Simulation summary

At the DFT-PBEsol level, TiMoPt3Co3 in P-4m2 (on the lattice of TiMoRu3Co3) shows a density of electronic states g(E) within roughly 0.2 eV on either side of the Fermi level of 0.794 states/eV per atom, a spin polarization near the Fermi level of -8.07 % and a highest spin magnetic moment among all atomic sites of 0.562 μB.
According to DFT-PBE, titanium dioxide (TiO2) in Pnma has a V/N of 17 Å³/atom. Experiment gives TiO2 (P42/mnm) a volume of 10.41 Å³/atom (diffraction).
According to DFT-PBE, Hf9V3WP in P63/mmc has a ΔEf of -0.2 eV atom⁻¹.
According to DFT-PBE, LiCuIn2Te4 in I-4 (+3% biaxial strain in the (001) plane) has an effective mass of electrons of 0.09 mₑ.